Simulation summary

Compound, Symmetry, Case, Functional, Remark, Result, experiment
NiO, P4_2/mmc, -2% [100] uniaxial strain, DFT-LDA, -, atomic volume 9.1 Å3/atom, unstrained NiO (Fm-3m): volume 9.12 Å³/atom (diffraction)
FePd, R-3m, ferromagnetic (10-11) sheets with alternating magnetization, DFT (PBEsol), -, atomic volume 13.1 Å3/atom, -
In6P2NAs3, P31m, -, DFT (PBE), -, calculated band gap Eg 0.00 eV, -
YAl3N4, Pm, -, PET-MAD-S 1.6 (machine-learned potential), -, atomic volume 12.2 Å3/atom, -
ordered In0.5Al0.5As0.5Sb0.5, Pmm2, +2.4% [001] uniaxial strain, MACE-MPA-0+D3(BJ) (machine-learned potential), -, elastic strain energy 1.953 meV/atom; uniaxial normal stress (compression negative) 0.938 GPa, -
ordered PbZr0.5Ti0.5O3, Pmm2, +1% isotropic strain within the (001) plane, DFT (PBEsol), -, atomic volume 13.7 Å3/atom, -
Pt2Pb7Sn, Cm, +0.5% isotropic strain within the (001) plane, DFT (PBEsol), -, longest Pt–neighbour distance in the first coordination sphere 2.952 Å; out-of-plane strain normal to (001) -0.509 %, -
AuZn2, I4/mmm, +2.25% uniaxial strain along [110], PET-MAD-S 1.6 (machine-learned potential), without LO-TO splitting, highest optical phonon frequency at Γ 172 cm^-1, -
1T-HfS2, -, -2% [1-100] uniaxial strain, GLLB-SC, -, conduction-band effective mass 0.56 m_0, -
GaAs, -, -, HSE06 hybrid DFT, -, calculated direct band gap 1.417 eV, "band gap 1.42 eV (cubic, direct)"
Ag3AuI4, P3m1, -1.5% biaxial strain in the (0001) plane, PET-OMAD-S+D3(BJ) (machine-learned potential), -, "elastic strain energy 2.563 meV/atom; average in-plane normal stress (+ tensile, − compressive) -0.993 GPa", -
WReS3Te, P2_1/m, -, r2SCAN+rVV10, -, avg. NN distance at the Re site (6 neighbors) 2.496 Å, -